Computed values

[PBEsol+D3] beta-NaFeO2-type lithium indium selenide, (010) surface, 4.3-Å-thick slab: conduction band minimum below the vacuum level = 4.11 eV
[PBEsol] Na2Be3S4 (P-6m2), neutral interstitial oxygen, 27 atoms per supercell: calculated widest band gap in the vicinity of the Fermi level = 2.515 eV, calculated E_gap (HOMO-LUMO) = 2.515 eV
[r2SCAN+D3(BJ)] wolframite-type scandium tantalate (P2/c), (010) surface, 11.3-Å-thick slab: IP = 7.32 eV
[PET-OMat-S (machine-learned potential)] zinc-blende aluminum arsenide (F-43m), phosphorus substitutional on arsenic, substituted fraction x = 1/16: substitution energy = -0.26 eV
[PBE] antimony (Sb) (Fm-3m): a-axis length = 4.793 Å, mass density = 7.346 g/cm3, ⟨dNN⟩ = 3.389 Å, avg. distance from Sb to its 12 NNs = 3.389 Å; vs experimental value: a = 4.61 Å (diffraction); Sb (grey, R-3m): density = 6.69 g/cm³
[non-SCC DFTB (tight binding)] silicon carbide (SiC) (P63/mmc): average volume per atom = 11.5 A^3/atom; vs experimental value: SiC (R3m): volume = 10.33 Å³/atom (diffraction)
[PBEsol] nickel monosilicide (NiSi) (Pmmn), (010) surface, 8.1-Å-thick slab: average DOS within approximately ±0.2 eV of the Fermi level = 0.307 states/eV per atom
[HSE06@PBE] ordered ZnS0.5Se0.5 (R3m), (11-20) surface, 4.0-Å-thick slab: IP = 6.76 eV
[PBEsol] wurtzite gallium(III) arsenide, (11-20) surface, 8.0-Å-thick slab: ⟨dNN⟩ = 2.437 Å, extent of the slab's atomic coordinates along the surface normal = 6.467 Å, shortest interatomic distance = 2.419 Å
[PBE] Li2CuMoWO8 (P1), neutral Li vacancy (site 1 of 2), 26-atom cell: M_tot per cell = 0.999 Bohr magnetons, largest single-site spin moment (m_max) = 0.572 Bohr magnetons
[rev-vdW-DF2] TaNbC (P3m1) (remark: doubtful): mean Fermi velocity ⟨vF⟩ = 3.355 10⁵ m/s
[PBEsol] KO3Br, slab cut parallel to the (11-20) plane, thickness of about 12 Å, with substitution of the outermost O by S: ⟨dNN⟩ = 1.946 Å, thickness d from the bottommost to the topmost atom = 12.28 Å, distance from a substituted site to the nearest host atom in the film = 2.125 Å
[PBE+D3(BJ)] kochkarite (PbBi4Te7), neutral lead on the tellurium site (site 4 of 4), 36 atoms per supercell: largest single-site spin moment (m_max) = 0.249 Bohr magnetons
[PBEsol] Hf3Se5Te (Cm), nanosheet, 1-layer-thick film: IP = 5.15 eV
[PBEsol] RuNiSi4 (R-3m): formation energy from the elements = -0.41 eV/atom
[PW91] CsCl-type CoFe (remark: doubtful): mean Fermi velocity ⟨vF⟩ = 3.439 10⁵ m/s